## AlN (F-43m), Ge substituting for Al, 1 in 27
PBE results
lattice constant a: 4.407 Å
mean distance from the doped site to its 4 nearest neighbours: 1.904 Å
change in volume per atom: 0.233 %

## Li4BaNaSi2 (Pmm2), lithium-site gallium (site 2 of 2), x_Ga = 6.25%
PBE results
remark: doubtful
density of states within about 0.4 eV of the Fermi level: 0.275 states/eV per atom

## MgLa2TiO6 (P21/c), (010) facet, 5.7 Å slab
LDA results
ionization energy: 5.47 eV

## HfCoNiSi2 (I-4m2)
SevenNet-l3i5 (machine-learned potential) results
shear modulus (Hill average): 52.25 GPa
Young's modulus (Hill average): 144.2 GPa
elastic constant C11: 235.8 GPa
elastic constant C12: 185.4 GPa
elastic constant C13: 168.1 GPa
elastic constant C33: 287.1 GPa

## Ge, (111) facet, 10.0-Å-thick slab passivated with hydrogen
HSE03 results
calculated smallest direct gap: 0.853 eV

## Al2PAs (P3m1), (11-20) surface, 7.9 Å film
PBE+D2 results
ionization energy: 5.65 eV

## Al2GaN3 (Cmc21)
PBEsol results
volume: 10.8 Å³ per atom

## HInO2 (Pmn21)
HSE06+D3(BJ) results
calculated widest gap near the Fermi level: 3.258 eV
calculated gap between filled and empty levels: 3.258 eV
experimental value: optical gap 3.7 eV (at an unstated temperature, by diffuse reflectance, on a powder)

## Na2ReIBr5, two-dimensional (2D) nanosheet
r2SCAN results
electron affinity: 4.88 eV

## ordered Ga0.8Al0.2P (Imm2)
PBE results
formation energy: -0.47 eV per atom

## Ge4NF4Cl (Cm)
HSE06@PBE results
calculated smallest direct gap: 3.559 eV

## La3Al2GaO9 (P-3m1)
PBE results
density: 6.666 g/cm³
mean distance to the nearest neighbour: 2.066 Å
lattice constant a: 5.436 Å
lattice constant c: 6.661 Å
mean distance from Al to its 6 nearest neighbours: 1.901 Å
mean distance from Ga to its 6 nearest neighbours: 1.966 Å

## rutile MnF2 (P42/mnm), S substituting for F, 1 in 16
PBEsol results
calculated widest gap near the Fermi level: 1.206 eV
calculated gap between filled and empty levels: 0.000 eV
experimental value: undoped MnF2 (rutile, P42/mnm): band gap 9.0 eV

## Ta4Si3C (Pm-3m)
PBE results
remark: doubtful: the cell and its end members may not have kept one structure
energy of mixing from TaC and TaSi in the Fm-3m structure: 302.4 meV/atom

## cubic BP, phosphorus-site selenium, on 1 of 27 sublattice sites
PBEsol results
lattice constant a: 4.530 Å
mean distance from the doped site to its 4 nearest neighbours: 2.065 Å
change in volume per atom: 0.620 %

## HfPt3Se4Te4 (P3m1), sheet, 2 layers
r²SCAN+D3(BJ) results
remark: doubtful
ionization energy: 5.65 eV

## Bi3SbS2TeSe3 (Cm)
r²SCAN+D3(BJ) results
lattice constant a: 19.59 Å
lattice constant b: 4.115 Å
lattice constant c: 7.130 Å
density: 6.852 g/cm³
mean distance to the nearest neighbour: 2.826 Å
β of the conventional cell: 96.87 °

## B2 RuAl (Pm-3m), Cd substituting for Al, 1 in 16
PBEsol results
remark: doubtful: two programs disagree under PBEsol
substitution energy: 2.95 eV

## PdAs2 (Pa-3)
PBEsol results
remark: doubtful: it includes the strain energy of another functional's geometry
formation energy: -0.33 eV per atom

## BiSb3Se2Te4 (Cm), two-dimensional (2D) nanosheet, 2L
PBE+D3(BJ) results
ionization energy: 4.79 eV

## W2SSe3 (P3m1), neutral Li interstitial, 24-atom cell, from the pure elements
PET-OMAD-S+D3(BJ) (machine-learned potential) results
formation energy: -1.00 eV

## 2H-MoSSe (P63mc), neutral selenium-on-sulfur antisite defect, vs. pure elements, 24 atoms/cell
PET-OMat-S (machine-learned potential) results
remark: doubtful: it includes the strain energy of another functional's geometry
formation energy: 0.36 eV

## YHoN2 (P4/mmm)
PBE results
remark: doubtful: it includes the strain energy of another functional's geometry
energy of mixing from HoN and YN in the Fm-3m structure: 9.849 meV/atom

## rock-salt LaP (Fm-3m)
PBE results
lattice constant a: 6.049 Å
density: 5.098 g/cm³
mean distance to the nearest neighbour: 3.025 Å
shortest distance between two atoms: 3.025 Å
experimental value: a = 6.02 Å (cubic), density 5.22 g/cm³